As measured, unstrained In2 S3 (R-3c) has a volume of 21.83 Å³/atom (diffraction).
Q: What does GGA-PBE give for In2 S3 (space group R3̄c, No. 167) (+1.6% biaxial strain in the (0001) plane)?
A: The volume is 23.3 Å³ per atom.

In the lab, Fe (Im-3m) shows a volume of 11.84 Å³/atom (diffraction).
Task: estimate the MACE-MPA-0 (machine-learned potential) result for hcp Fe (space group P63/mmc).
Answer: volume 10.1 Å³ per atom

Q: What does rVV10 give for S3 Si4 Sn4 Te9 (space group P1, No. 1)?
A: The volume is 32.0 Å³ per atom.

Task: estimate the Stillinger-Weber (force field) result for ordered Cd₀.₅Hg₀.₅Se (space group R3m, No. 160).
Answer: volume 27.9 Å³ per atom

Q: What does LDA give for double perovskite Ba₂YTaO₆ (space group Fm3̄m, No. 225) (at 2.5 GPa)?
A: The volume is 14.3 Å³ per atom.

Experimentally, Ba2 O3 Pd1 (Immm) has a volume of 17.39 Å³/atom (diffraction).
Task: estimate the GGA-PBE result for Ba2 O3 Pd1 (space group Immm, No. 71).
Answer: volume 17.8 Å³ per atom

Task: estimate the r2SCAN+D3(BJ) result for Cl1 S1 Zn1 (space group P2₁/m, No. 11).
Answer: volume 18.7 Å³ per atom

Task: estimate the r²SCAN result for TaNSe (space group P21/c).
Answer: volume 14.6 Å³ per atom

As measured, unstrained SiO2 (P6222) has a volume of 13.23 Å³/atom (diffraction).
Task: estimate the r²SCAN result for high quartz (SiO₂) (+0.75% uniaxial strain along [1-100]).
Answer: volume 13.7 Å³ per atom

Q: What does PET-OMat-S (machine-learned potential) give for Hf3 O8 Sn1 (space group P4̄m2, No. 115) (at 2 GPa)?
A: The volume is 11.3 Å³ per atom.

Q: What does PBE+D3(BJ) give for S2 Se8 Sn4 Zr1 (space group P3̄m1, No. 164) (at 6 GPa)?
A: The volume is 21.9 Å³ per atom.

Task: estimate the GGA-PBEsol result for Cu1 Zr1 (space group Cm, No. 8) (+0.8% uniaxial strain along [100]).
Answer: volume 16.9 Å³ per atom